{"compound": "hexagonal lithium iodide", "method": "PBEsol", "cell parameter a [angstrom]": 4.496, "c [angstrom]": 7.266, "calculated density [g/cm^3]": 3.495, "mean NN distance [angstrom]": 2.742, "mean interatomic distance between lithium and its 4 nearest neighbouring atoms [angstrom]": 2.744, "experiment": "LiI (Fm-3m): density = 4.061 g/cm³ (single crystal, 298 K); LiI (P63mc): a = 4.514, c = 7.311 Å (film, X-ray diffraction)"}
{"compound": "Ba3SiS3O2", "space_group": "Cmm2, No. 35", "method": "SevenNet-0+D3(BJ) (machine-learned potential)", "θD from elastic constants [K]": 205.0}
{"compound": "Ra2TeF2(100) surface", "space_group": "I4/mmm, No. 139", "system": "thickness t = 8.9 Å", "method": "r²SCAN", "CBM depth below vacuum [eV]": 1.52}
{"compound": "Sc5CoNi4", "space_group": "P4/mmm", "system": "(110) surface, 8.8 Å film", "method": "HSE06", "remark": "doubtful", "WF [eV]": 3.64}